Calculated properties

We ran MVS on PbZn2SnS4 (space group Pmmm, No. 47) and found that its DOS within ~0.2 eV of EF is 0.190 states/eV per atom.
We ran LDA on K2ZrTaO6 (space group Fm-3m, No. 225) ((001) in-plane biaxial strain of +1.5%) and found that its DOS within ~0.2 eV of EF is 0.514 states/eV per atom, its E(ε) − E(0) is 7.913 meV/atom and its direction-averaged in-plane stress σip (positive for tension) is 6.112 GPa.
When FeNi5Pt (space group Imm2, No. 44) is calculated with PBEsol, the DOS within ~0.2 eV of EF is 1.320 states/eV per atom, the spin polarization ratio near the Fermi energy is -70.01 % and the maximum atom-resolved spin moment is 2.731 μ_B.
We ran PBEsol on Lu4AsTe3 (space group Cmmm) and found that its DOS within ~0.2 eV of EF is 0.368 states/eV per atom.
When Hf2PtGe (space group P2_1/m, No. 11) ((001) in-plane biaxial strain of +1%) is calculated with HSE06, the DOS within ~0.2 eV of EF is 0.451 states/eV per atom, the E(ε) − E(0) is 3.048 meV/atom and the direction-averaged in-plane stress σip (positive for tension) is 2.471 GPa.
We ran PBEsol+SOC on full-Heusler Co2FeSi and found that its DOS within ~0.2 eV of EF is 1.186 states/eV per atom, its maximum atom-resolved spin moment is 2.664 μ_B and its max. abs. orbital moment on a single atom is 0.068 μ_B. Experimentally, it has an ordered moment of 2.6 μB (L2_1 full Heusler, for Fe, 300 K, XMCD at L2).
When Pt2CuAl (space group Cmmm, No. 65) is calculated with TM, the DOS within ~0.2 eV of EF is 0.294 states/eV per atom, the ⟨vF⟩ is 7.627 10⁵ m/s and the relative total energy (P4/mmm phase taken as zero) is 42.70 meV/atom.
When Ti3VC2N2 (space group R-3m) is calculated with N12, the DOS within ~0.2 eV of EF is 0.408 states/eV per atom.